DFT results

formula & symmetry & case & experiment & theory & remark & result \\
\hline
fcc Ag & - & - & shear modulus 28 GPa (approximate), Young's modulus 82.7 GPa (293 K, isotropic aggregate), C11 124 GPa (single crystal, 300 K), C12 89.7 GPa (fcc, single crystal, 298 K) & r2SCAN & - & density of states within about 0.2 eV of the Fermi level 0.258 states/eV per atom; mean Fermi velocity 14.71 10⁵ m/s; shear modulus (Hill average) 30.07 GPa; Young's modulus (Hill average) 82.33 GPa; elastic constant C11 125.9 GPa; elastic constant C12 94.07 GPa \\
CoFe & P-6m2 & [0001], [11-20] shear strain component = +6.75% & - & PBE & not the ground state & mean distance to the nearest neighbour 2.498 Å; shortest distance from Fe to its first shell of neighbours 2.498 Å; longest distance from Fe to its first shell of neighbours 2.636 Å \\